Simulation summary

NaLuSe2 (P63/mmc) by hybrid DFT (HSE06) -> calculated band gap E_g 2.61 eV
orthorhombic ThCuTlTeSe2 (No. 63) by hybrid DFT (HSE06) -> calculated minimum direct band gap 2.13 eV, crystallographic density D_x 7.05 g/cm³, formation energy with respect to competing phases 3 meV/atom
rhombohedral VFe2Mn3O8 (No. 160) by r2SCAN+U -> volume per atom 11.2 Å³/atom
monoclinic NbFeS3 (No. 11) by r2SCAN+rVV10 -> crystallographic density D_x 4.19 g/cm³, formation energy with respect to competing phases 90 meV/atom, cohesive energy (E_coh) 5.10 eV atom⁻¹, density of states at the Fermi level 0.07 per eV per atom
HfTaTeI7 (P-1) by r2SCAN+D4 -> net spin moment 0.00 Bohr magnetons per atom
rhombohedral AgF3 (silver trifluoride) (No. 167) by hybrid DFT (HSE06) -> calculated band gap E_g 2.16 eV
monoclinic Fe2F5 (No. 10) by DFT (r2SCAN) -> net spin moment 0.00 Bohr magnetons per atom
tetragonal In2TlCsTe4 (No. 97) by HSEsol -> enthalpy of formation -0.63 eV atom⁻¹
cubic NaBF4 (sodium tetrafluoroborate) (No. 216) by DFT (PBE) -> calculated band gap E_g 6.14 eV
ferroselite (iron diselenide) by DFT (r2SCAN) -> net spin moment 0.00 Bohr magnetons per atom
GaP3O9 (Cc) by G₀W₀@r2SCAN -> calculated difference between the direct and fundamental G0W0 band gaps without excitonic effects 0.03 eV
Heusler MnPd2Sb (No. 225) by DFT (r2SCAN) -> enthalpy of formation -0.45 eV atom⁻¹
monoclinic TeSe2 (No. 5) by diffusion Monte Carlo on cohesion (with LDA's fixed nodes, against r2SCAN+rVV10) -> diffusion Monte Carlo correction to the cohesive energy -0.21 eV atom⁻¹
orthorhombic MnLiGeF7 (No. 34) by r2SCAN+rVV10 -> volume per atom 11.1 Å³/atom
rhombohedral ZrSbO3F3 (No. 146) by DFT (r2SCAN) -> volume per atom 14.9 Å³/atom
tetragonal MnOF2 (No. 127) by r2SCAN+U -> enthalpy of formation -2.04 eV atom⁻¹
tetragonal InLi3K2Te4 (No. 134) by HSEsol -> volume per atom 30.0 Å³/atom
hexagonal NbN (niobium nitride) (No. 187) by DFT (r2SCAN) -> enthalpy of formation -1.21 eV atom⁻¹; vs observed: NbN (hexagonal): formation enthalpy -56.8 kcal/mol, or -1.23 eV/atom
NaSrMnRuO6 (P1) by r2SCAN+U -> site magnetic moment (max.) 2.53 μ_B, magnetic polarization J 0.00 T, magnitude of the spin polarization at the Fermi level 0.0 %, ferromagnetic stabilization energy relative to the lowest competing magnetic order -103.1 meV per magnetic atom
cubic YbF2 (ytterbium(II) fluoride) (No. 225), nonmagnetic calculation by PBE0 -> volume per atom 14.8 Å³/atom
rhombohedral NaCl (sodium chloride) (No. 160) by DFT (r2SCAN) -> volume per atom 34.1 Å³/atom; vs observed: NaCl (Fm-3m): volume 22.43 Å³/atom (298 K, diffraction)
trigonal Os2SrO6 (No. 162) by DFT (r2SCAN) -> volume per atom 14.0 Å³/atom
cubic RhNiSc2 (No. 225) by DFT (r2SCAN) -> crystallographic density D_x 6.47 g/cm³, formation energy with respect to competing phases 20 meV/atom, cohesive energy (E_coh) 5.29 eV atom⁻¹, density of states at the Fermi level 0.61 per eV per atom
tetragonal InLa2Ge2 (No. 127) by DFT (r2SCAN) -> net spin moment 0.00 Bohr magnetons per atom